First-principles data

formula & space group & functional & computed bandgap [eV] & measured \\
\hline
ordered ZnSe₀.₈S₀.₂ & I4̄, No. 82 & an optimally tuned hybrid with spin-orbit coupling & 3.11 & ZnSe0.8S0.2 (P63mc): band gap 2.84 eV (nanostructure, UV-vis absorption edge) \\